CsLiS in R3̄m, No. 166 by HSE06 hybrid DFT => theoretical band gap 1.88 eV
Ac₂Se₂Te in P3̄m1, No. 164 by DD-RSH-CAM => theoretical band gap 2.87 eV
TiZrTa2Ge2 in I4mm by HSE12s => theoretical band gap 0.00 eV
Tl₂SBr₂Cl₄ in I4/mmm, No. 139 by LC-ωPBE => theoretical band gap 6.88 eV
Ba₂SrPbSe₄ in P2/m, No. 10, +2.25% (001) biaxial strain, out-of-plane dimension fixed by HSE06 hybrid DFT => theoretical band gap 2.86 eV
CeNiAs in P6₃/mmc, No. 194 by OFR2 => theoretical band gap 0.00 eV
RuPtCuAl₃ in Amm2, No. 38 by HSE06 hybrid DFT => theoretical band gap 0.00 eV
Ge2SiC in Pmm2, +3% biaxial strain in the (001) plane, other dimensions held by r2SCAN meta-GGA => theoretical band gap 0.00 eV
Pb₇SnTe₈ in Fm3̄m, No. 225 by r2SCAN meta-GGA => theoretical band gap 0.67 eV
ScTlSnBr₆ in P312, No. 149 by HSE06 hybrid DFT => theoretical band gap 3.50 eV
NbAl₂ in P2/m, No. 10 by HSE06 hybrid DFT => theoretical band gap 0.00 eV
NaGaGe in P6₃/mmc, No. 194, at the lattice parameters of NaGaSi by DFT-LDA => theoretical band gap 0.25 eV
K₂TlGaSe₆ in Cm, No. 8 by DFT (PBEsol) => theoretical band gap 0.19 eV
MoNi in P4/nmm, on the lattice of TaNi by HISS => theoretical band gap 0.00 eV
TiIrZnAl in F4̄3m, No. 216, -3% [111] uniaxial strain by HSE06 hybrid DFT => theoretical band gap 0.68 eV
anatase TiO₂ in I4₁/amd, No. 141, (001) in-plane biaxial strain of +1.6% by HSE06 hybrid DFT => theoretical band gap 3.40 eV; vs measured: unstrained TiO2 (I41/amd): band gap 3.17 eV (powder, 295 K, diffuse reflectance)